DFT results

Ge1 Si1 Ti2 in No. 12, -1% biaxial strain in the (100) plane
functional: GGA-PBEsol
D(E) averaged from about 0.2 eV below to about 0.2 eV above EF: 0.522 states/eV per atom
energy difference ΔE with respect to the unstrained lattice: 1.528 meV atom⁻¹
average in-plane normal stress (+ tensile, − compressive): -1.572 GPa

lanthanum manganese germanide LaMnGe in No. 129
functional: HSE06 hybrid DFT
calculated E_gap: 0.00 eV

intermetallic SrCaCu2Al6 in No. 38
functional: HSE06 hybrid DFT
D(E) averaged from about 0.2 eV below to about 0.2 eV above EF: 0.311 states/eV per atom

WSiC2 in R3m, +0.8% uniaxial strain along [1-100]
functional: GGA-PBEsol
cell volume per atom: 11.6 Å³ per atom

C6H4Br2O2S in Pc, +2% biaxial strain in the (001) plane
functional: r2SCAN+D3(BJ)
electron effective mass: 0.99 mₑ

sodium copper vanadium sulfide NaCu2VS4 in No. 111, -1.2% uniaxial strain along [110]
functional: HSE06 hybrid DFT
remark: doubtful
direction-averaged hole mass mh (harmonic mean): 0.754 mₑ

intermetallic RhCoInAl in No. 216
functional: PBEsol+DMFT
max. long-lived d moment (PM state): 0.340 μ_B
maximum short-time (τ = 0) d-shell moment: 1.396 μ_B
quasiparticle mass enhancement: 1.527

Nb4W2Mo3 in P-3m1, -0.5% biaxial strain in the (0001) plane
functional: PET-OMat-S (machine-learned potential)
cell volume per atom: 16.8 Å³ per atom

intermetallic PtAg3 in No. 139
functional: EAM (force field)
cell volume per atom: 15.8 Å³ per atom

intermetallic WPd3 in No. 223
functional: HSE06 hybrid DFT
D(E) averaged from about 0.2 eV below to about 0.2 eV above EF: 0.276 states/eV per atom
Voigt–Reuss–Hill shear modulus: 80.47 GPa
E_VRH: 217.8 GPa
elastic constant C11: 479.9 GPa
elastic constant C12: 131.7 GPa
elastic constant C44: 45.19 GPa

intermetallic RhAl2Cu2 in No. 83, -1% biaxial strain in the (001) plane
functional: GGA-PBEsol
D(E) averaged from about 0.2 eV below to about 0.2 eV above EF: 0.417 states/eV per atom

rock-salt InP in No. 225, -1% biaxial strain in the (001) plane
functional: AM05
D(E) averaged from about 0.2 eV below to about 0.2 eV above EF: 0.540 states/eV per atom
mean Fermi speed: 7.353 10⁵ m/s
energy difference ΔE with respect to the unstrained lattice: 2.151 meV atom⁻¹
average in-plane normal stress (+ tensile, − compressive): -1.855 GPa

As3 Hg3 Pb2 Sb3 Sn1 in No. 8
functional: GGA-PBEsol
remark: without LO-TO splitting
top zone-centre optical mode: 206 1/cm

Br3 F1 in No. 36
functional: HSE06+BSE
binding energy Eb of the lowest-energy direct exciton: 1.761 eV
energy of the lowest optically active exciton: 1.866 eV

Se1 Sn1 Te1 Tl2 in No. 11, on the lattice of K2SnSeTe
functional: BLYP
calculated E_gap: 0.63 eV

intermetallic Mg3NbAu4 in No. 123, -1% biaxial strain in the (001) plane
functional: GGA-PBEsol
calculated E_gap: 0.00 eV

Ca2 Co2 N1 Si1 in No. 71, -1% biaxial strain in the (010) plane
functional: r2SCAN meta-GGA
D(E) averaged from about 0.2 eV below to about 0.2 eV above EF: 0.477 states/eV per atom
energy difference ΔE with respect to the unstrained lattice: 1.995 meV atom⁻¹
average in-plane normal stress (+ tensile, − compressive): -1.873 GPa

Ni3Ag3Sn2 in P4mm, -2.4% biaxial strain in the (001) plane
functional: PET-OMat-S (machine-learned potential)
remark: doubtful: it relaxed to a cell whose proportions differ from the given one's by over 8%
energy difference ΔE with respect to the unstrained lattice: 4.219 meV atom⁻¹
average in-plane normal stress (+ tensile, − compressive): -2.044 GPa

Cd1 S1 Se1 Sn1 in No. 10, -2.4% biaxial strain in the (001) plane, other dimensions held
functional: PET-OMAD-S (machine-learned potential)
energy difference ΔE with respect to the unstrained lattice: 11.97 meV atom⁻¹
average in-plane normal stress (+ tensile, − compressive): -3.631 GPa

stannite-type Cu2HgGeS4, -2% biaxial strain in the (100) plane
functional: r2SCAN meta-GGA
cell volume per atom: 19.6 Å³ per atom
measured: unstrained Cu2HgGeS4 (I-42m): volume = 19.84 Å³/atom (diffraction)

barium copper oxide BaCu2O2 in No. 141, +3% uniaxial strain along [001], other dimensions held
functional: TASK
calculated minimum direct band gap: 2.388 eV

Al1 As2 In3 Sb2 in No. 156
functional: r2SCAN meta-GGA
ρ: 5.233 g/cm³
average nearest-neighbor distance: 2.645 Å
a-axis lattice constant: 4.398 Å
lattice parameter c: 14.49 Å
mean distance between the antimony site and the 4 closest atoms: 2.754 Å

intermetallic Y2Sn3 in No. 63
functional: r2SCAN meta-GGA
formation energy: -0.56 eV/atom

intermetallic CoAu6In2 in No. 12
functional: r2SCAN meta-GGA
ρ: 15.23 g/cm³
average nearest-neighbor distance: 2.812 Å
a-axis lattice constant: 9.476 Å
b-axis lattice constant: 3.963 Å
lattice parameter c: 9.041 Å
conventional unit cell angle β: 109.2 °

C14H12O8S4 in No. 2, +3.6% uniaxial strain along [100]
functional: r2SCAN+D3(BJ)
remark: doubtful
direction-averaged hole mass mh (harmonic mean): 2.304 mₑ

Na4CsH5 in R-3m
functional: GGA-PBEsol
formation energy: -0.16 eV/atom

C6 N6 S3 in No. 4, at 2 GPa
functional: r2SCAN+D3(BJ)
calculated E_gap: 1.24 eV

calcium iron molybdenum oxide Ca2FeMoO6 in No. 123, on the lattice of Sr2FeMoO6
functional: TASK
magnetic moment: 0.54 Bohr magnetons per atom
measured: Ca2FeMoO6 (P21/c): net moment = 0.36 μB/atom (give or take 0.1, with Fe on 4% of the Mo sites, at 5 K, by SQUID magnetometry, on a polycrystal)

intermetallic TiPtNiCd in No. 119
functional: SevenNet-0 (machine-learned potential)
remark: doubtful: it relaxed to a cell whose proportions differ from the given one's by over 8%
Voigt–Reuss–Hill shear modulus: 18.82 GPa
E_VRH: 54.10 GPa
elastic constant C11: 163.9 GPa
elastic constant C12: 120.3 GPa
elastic constant C13: 147.7 GPa
elastic constant C33: 169.5 GPa

Al4 Au3 Mg2 Sr2 Zn1 in No. 8
functional: SevenNet-l3i5 (machine-learned potential)
lowest zone-centre optic mode frequency (negative when imaginary): 36.84 1/cm

scheelite ZrGeO4, -1% biaxial strain in the (001) plane
functional: GGA-PBEsol
electron effective mass: 0.87 mₑ

AsCl3 in R-3
functional: DFT-LDA
lowest zone-centre optic mode frequency (negative when imaginary): 66.77 1/cm